Computed values

LiCo2IO6 (R3) by r²SCAN -> E_form -1.0 eV per atom
Pd7Ga (Fm-3m), at the lattice parameters of Pd7Sn by MACE-MPA-0 (machine-learned potential) -> lowest optical phonon frequency at Γ (imaginary shown as negative) 17.85 cm-1
ScCo3C (Pm-3m), on the lattice of ScRh3C by GAM -> N(E) within ~0.2 eV of EF 1.324 states/eV per atom, electron spin polarization in an energy window around EF -63.21 %, largest local magnetic moment (spin contribution) 1.560 μB
TaPt2 (Immm) by r²SCAN -> atomic volume 16 Å³ per atom [experimental value: TaPt2 (Cmcm): volume = 15.90 Å³/atom (diffraction)]